Simulation summary

| crystal | space group | system | expt. | theory | remark | volume [Å³/atom] |
|---|---|---|---|---|---|---|
| AlGaO7Zn4 | P63/mmc, hexagonal | +1.5% biaxial strain parallel to (0001) | - | r2SCAN | - | 11.2 |
| AcLi2NaP2 | P-3m1, trigonal | - | - | PBEsol | - | 19.8 |
| BS | P-3m1, trigonal | - | - | PET-OMAD-S+D3(BJ) (machine-learned potential) | - | 13.0 |
| Hg3STe2 | Imm2, orthorhombic | - | - | PET-OMAD-S (machine-learned potential) | - | 31.3 |
| CrFe2Ru | I-4m2 | - | - | PBEsol | doubtful | 11.4 |
| Pd2PtYb | P4/mmm, tetragonal | +0.8% biaxial strain parallel to (001) | - | PBEsol | - | 15.9 |
| Co7Cr | P4/mmm, tetragonal | - | - | MEAM (force field) | - | 11.1 |
| CrMo4Si3 | I4/mcm, tetragonal | - | - | SevenNet-0 (machine-learned potential) | - | 14.0 |
| ZrFeSi | P4/nmm | - | - | PBEsol | - | 14.9 |
| Mo2PtS6 | P-3m1, trigonal | - | - | rev-vdW-DF2 | - | 18.1 |
| TlBi2 | P6/mmm | - | - | SevenNet-0 (machine-learned potential) | - | 32.6 |
| AuBiIn2Sn | P3m1, trigonal | - | - | BLYP | - | 32.3 |
| BiNb2S6 | C2/m, monoclinic | -1.5% biaxial strain parallel to (001) | - | PET-MAD-S 1.6 (machine-learned potential) | - | 23.5 |
| Na2NbO4Tl | I-42m, tetragonal | +1% biaxial strain parallel to (110) | - | r2SCAN | - | 16.6 |
| CFeY2 | Immm, orthorhombic | - | - | PBEsol | - | 20.1 |
| PtCuGaAl | F-43m | - | - | rSCAN | - | 13.9 |
| B2 AlPd | Pm-3m, cubic | under uniaxial strain of -0.5% in the [111] direction | - | rMS-RPBEl | - | 14.3 |
| IrRh5Al8 | P2/m | -1.5% biaxial strain in the (001) plane | - | r2SCAN | - | 14.4 |
| AgSiY | P-62m, hexagonal | - | - | PBEsol | - | 19.3 |
| AlV3 | P4/mmm, tetragonal | - | - | MACE-MPA-0 (machine-learned potential) | - | 13.8 |
| As3Fe2Ti2Zr2 | Imm2, orthorhombic | - | - | r2SCAN | - | 16.0 |
| Hg2OS | I-42d | - | - | PBEsol | - | 21.2 |
| ScZr5 | Cm, monoclinic | - | - | SevenNet-0 (machine-learned potential) | - | 23.5 |
| Pb7STe6 | R-3m, rhombohedral | - | - | GFN1-xTB (tight binding) | - | 29.0 |
| C10HgMn2O10 | P-1 | at 3 GPa | C10HgMn2O10 (P-1) at ambient pressure: volume = 16.19 Å³/atom (diffraction) | rVV10 | - | 13.3 |
| Cs2O4PTl | Imm2, orthorhombic | - | - | SCAN | - | 21.2 |
| Mn2SnGe | I4mm | +1% biaxial strain in the (001) plane | - | r2SCAN-L | - | 15.3 |
| Pb4S3Se3Sn2 | Cm, monoclinic | -1% biaxial strain parallel to (100) | - | HSE06 | - | 27.5 |
| Ag3AsS4 | Pmn21, orthorhombic | - | volume = 22.33 Å³/atom (diffraction) | PET-MAD-S 1.6 (machine-learned potential) | - | 22.3 |
| CoNi3S4 | P-43m, cubic | - | - | PET-OMat-S (machine-learned potential) | - | 16.8 |
| MgCdHg2Se4 | I-42m | - | - | SevenNet-0 (machine-learned potential) | - | 29.7 |
| MoPt12 | Im-3 | - | - | PET-OMat-S (machine-learned potential) | - | 16.1 |